hybrid DFT (HSE06) gives K7GeO4(PO4) (P21) a calculated least direct gap of 4.45 eV, a density of 2.62 g/cm³ and an energy above competing phases of 38 meV/atom.
hybrid DFT (HSE06) predicts that tetragonal CsTl4Al5HfGe4O20 (P-4) has a calculated least direct gap of 4.77 eV, a density of 4.60 g/cm³ and an energy above competing phases of 38 meV/atom.
hybrid DFT (HSE06) predicts that epsilon-MoO3 has a calculated least direct gap of 4.23 eV and a calculated band gap with spin-orbit coupling of 3.29 eV. Experiment gives MoO3 (orthorhombic alpha-MoO3, Pnma) a smallest direct gap of 3.2 eV (nanostructure, diffuse reflectance spectroscopy) and a band gap of 3.2 eV.
HSE06+D3 predicts that tetragonal AgAlGe2P4 (I-42m) has a calculated least direct gap of 0.94 eV, a calculated band gap with spin-orbit coupling of 0.83 eV, a density of 4.21 g/cm³ and an energy above competing phases of 75 meV/atom.
hybrid DFT (HSE06) predicts that orthorhombic Sr2Fe3O3Se2 (Pbam) has a calculated least direct gap of 3.22 eV.
hybrid DFT (HSE06) predicts that Sn11As4 (F-43m) has a calculated least direct gap of 0.23 eV.
hybrid DFT (HSE06) predicts that LiCuO2 (C2/m) has a calculated least direct gap of 2.81 eV.
hybrid DFT (HSE06) predicts that cubic BiCoSe (P213) has a calculated least direct gap of 0.93 eV.
hybrid DFT (HSE06) gives chalcopyrite In0.5Ga0.5P a calculated least direct gap of 2.04 eV. In the lab, In0.5Ga0.5P (alloy, F-43m) shows a band gap of 1.9 eV (298 K, direct, random alloy (disordered Ga/In)).
hybrid DFT (HSE06) gives orthorhombic MnSiN2 (Pna21) a calculated least direct gap of 4.36 eV.
r2SCAN+U gives Tl2CoMnO6 (P21/c) a calculated least direct gap of 0.79 eV and a calculated band gap with spin-orbit coupling of 0.52 eV.
hybrid DFT (HSE06) gives orthorhombic BeAl2GeN4 (Pmn21) a calculated least direct gap of 5.27 eV, a calculated band gap with spin-orbit coupling of 5.27 eV, a density of 4.06 g/cm³ and an energy above competing phases of 21 meV/atom.
hybrid DFT (HSE06) predicts that trigonal GaN (P3m1) has a calculated least direct gap of 2.47 eV, a density of 5.94 g/cm³ and an energy above competing phases of 330 meV/atom. Experimentally, GaN (P63mc) has a density of 6.1 g/cm³ (298 K). Experimentally, GaN (wurtzite, P63mc) has a band gap of 3.42 eV.
PBE0 gives WO3 (Cc) a calculated least direct gap of 5.41 eV, a density of 5.74 g/cm³ and an energy above competing phases of 21 meV/atom. When WO3 (P21/c) is measured, the smallest direct gap is 3.5 eV (direct optical gap, photoelectrochemical). When WO3 (monoclinic, P21/c) is measured, the density is 7.2 g/cm³.
hybrid DFT (HSE06) gives BeSiO3 (Cc) a calculated least direct gap of 7.53 eV.
hybrid DFT (HSE06) predicts that orthorhombic AlSiCN (Pmc21) has a calculated least direct gap of 3.94 eV.